Calculated properties

| Formula | Space group | Functional | Remark | Result | lab value |
|---|---|---|---|---|---|
| TaIBr$_{3}$ | Immm | r2SCAN+rVV10 | - | energy above hull 7 meV/atom; cohesive energy 3.77 eV/atom; density 5.88 g/cm³; formation energy with spin-orbit coupling -0.912 eV/atom | - |
| Hf$_{8}$C$_{2}$O | C2/m | DFT-r2SCAN | - | reflectance (450 nm) 45 %; reflectance (550 nm) 45 %; reflectance (633 nm) 46 %; reflectance (650 nm) 46 % | - |
| chalcopyrite BeSiAs2 | I-42d | DFT-r2SCAN | - | electrons per atom (filled shells, Si 3p) 2.4; electrons per atom (filled shells, As 4s) 1.4; band centre from the valence band top (filled shells, As 4s) -11.24 eV; electrons per atom (filled shells, As 4p) 3.6; band centre from the valence band top (filled shells, As 4p) -3.28 eV | - |
| SrCeEuNbO$_{6}$ | P$\bar{1}$ | r2SCAN+U | - | mean Bader basin volume (Sr) 16.6 Å³; mean Bader basin volume (Ce) 17.4 Å³; mean Bader basin volume (Eu) 17.9 Å³; mean Bader basin volume (Nb) 9.1 Å³; mean Bader basin volume (O) 14.4 Å³ | - |
| MnSc$_{3}$O$_{7}$ | P2$_{1}$ | r2SCAN+U | - | mean Bader charge (Mn) 2.04 e; mean Bader charge (Sc) 2.12 e; mean Bader charge (O) -1.20 e | - |
| cotunnite-type manganese(II) fluoride | Pnma | r2SCAN+U shifted to the HSE06 gap | - | refractive index at long wavelengths 1.59; electronic permittivity 2.52; refractive index at 589 nm 1.60; birefringence at long wavelengths 0.005; birefringence at 589 nm 0.005; Abbe number 73 | MnF2 (P42/mnm): refractive index 1.4 (single crystal, at 6000 nm), size of the birefringence 0.029 (at 632 nm); MnF2 (rutile, P42/mnm): electronic permittivity 2.25 (single crystal, along c, infrared reflectivity) |
| BaGa2O3S | Imm2 | DFT-r2SCAN | - | distance to the next valence band 0.11 eV | - |
| CePtH$_{5}$ | Imm2 | r2SCAN shifted to the HSE06 gap | - | calculated onset above band gap 0.44 eV; onset of direct absorption at 10 per μm 1.03 eV; direct absorption at 589 nm 26 per μm; efficiency of an ideal solar cell 0.5 μm thick by direct absorption 2.0 % | - |
| La$_{2}$Co$_{4}$GeSi$_{3}$ | P4mm | DFT-r2SCAN | - | electrons per atom (filled shells, Ge 4s) 1.4; band centre from the Fermi level (filled shells, Ge 4s) -9.10 eV; electrons per atom (filled shells, Ge 4p) 3.0; band centre from the Fermi level (filled shells, Ge 4p) -3.22 eV; electrons per atom (filled shells, Si 3p) 3.0; band centre from the Fermi level (filled shells, Si 3p) -3.30 eV | - |
| Y$_{12}$ZrIn$_{3}$ | P4/mmm | DFT-r2SCAN | - | bulk modulus 48 GPa | - |
| LaPd$_{2}$Si | Pnma | DFT-r2SCAN | - | states at the Fermi level 0.39 per eV per atom | - |
| PbFCl-type europium fluorobromide | P4/nmm | DFT-r2SCAN | - | electrons per atom (filled shells, F 2p) 5.5; band centre from the valence band top (filled shells, F 2p) -7.43 eV | - |
| Rh$_{2}$ZrSn | Pmmn | DFT-r2SCAN | - | unscreened plasma energy of free electrons 3.76 eV; least unscreened plasma energy over polarisations 1.90 eV; lowest plasmon 14.46 eV; sunlight absorbed by an opaque piece 49 %; daylight through a 10 nm film 20 %; width of hyperbolic range 0.00 eV | - |
| Y$_{4}$ScSe$_{7}$ | Cm | r2SCAN+rVV10 | - | mean Bader charge (Y) 1.92 e; mean Bader charge (Sc) 1.74 e; mean Bader charge (Se) -1.35 e | - |
| Hf$_{6}$RhTe$_{2}$ | P$\bar{6}$2m | DFT-r2SCAN | - | volume 20.9 Å³ per atom | - |
| Ba$_{2}$IF$_{3}$ | P$\bar{3}$m1 | DFT-r2SCAN | - | electrons per atom (filled shells, Ba 5p) 5.9; band centre from the valence band top (filled shells, Ba 5p) -10.77 eV; electrons per atom (filled shells, I 5p) 5.7; band centre from the valence band top (filled shells, I 5p) -0.86 eV; electrons per atom (filled shells, F 2p) 5.8; band centre from the valence band top (filled shells, F 2p) -2.90 eV | - |
| CoPd$_{6}$Zn | P4/mmm | DFT-r2SCAN | - | elastic constant (C11) 207 GPa; elastic constant (C12) 166 GPa; elastic constant (C13) 151 GPa; elastic constant (C33) 207 GPa; elastic constant (C44) 72.3 GPa; elastic constant (C66) 84.3 GPa | - |
| La$_{6}$ZnBi$_{2}$ | P$\bar{6}$2m | r2SCAN+rVV10 | - | site moments (Zn) -0.07 μB | - |
| RaSi$_{4}$O$_{9}$ | P$\bar{6}$c2 | DFT-r2SCAN | - | electron mass (in the ab plane) 0.59 m_e; electron mass (along c) 0.38 m_e | - |
| YbMgNiH$_{4}$ | P2$_{1}$3 | DFT-r2SCAN | - | elastic constant (C11) 90.3 GPa; elastic constant (C12) 36.1 GPa; elastic constant (C44) 39.8 GPa | - |
| Ba$_{2}$PtAs$_{2}$ | C2/m | r2SCAN+rVV10 | metallic, and in good metals electrons carry most of the heat | bulk over shear modulus 1.93; longitudinal sound speed 3.58 km/s; transverse sound speed 1.98 km/s; mean sound speed 2.21 km/s; Debye temperature 215 K; minimum lattice thermal conductivity 0.45 W/(m K) | - |
| CsLi$_{6}$TaO$_{6}$ | R$\bar{3}$m | DFT-r2SCAN | - | electron density of states mass 3.9 m_e; effective density of conduction states at 300 K 1.9e+20 per cm³; distance to the next conduction band 0.24 eV; hole mass 2.0 m_e; hole density of states mass 2.1 m_e; effective density of valence states at 300 K 7.9e+19 per cm³ | - |
| La3Y3Si4 | Amm2 | DFT-r2SCAN | - | electrons per atom (filled shells, Si 3p) 3.0; band centre from the Fermi level (filled shells, Si 3p) -2.29 eV | - |
| CaEuFeSbO$_{6}$ | Pm | r2SCAN+U | - | energy of formation -2.47 eV per atom | - |